DFT results

When rhombohedral C4Cl3CoO4Si (R3, #146) (P = 1.5 GPa) is calculated with rVV10, the average volume per atom is 17 Å3/atom.
In the lab, C10H8N2 (P21/c) shows a = 3.975, b = 9.263, c = 11.591 Å (100 K, diffraction, on the paper's own axes). When monoclinic C10H8N2 (P2_1/c, #14) is calculated with HSE06+D3, the a is 3.977 Å, the unit-cell parameter b is 9.211 Å, the c-axis lattice parameter is 11.48 Å, the crystal density is 1.234 g cm⁻³, the average nearest-neighbour interatomic distance is 1.163 Å and the β angle of the conventional unit cell is 89.77 deg.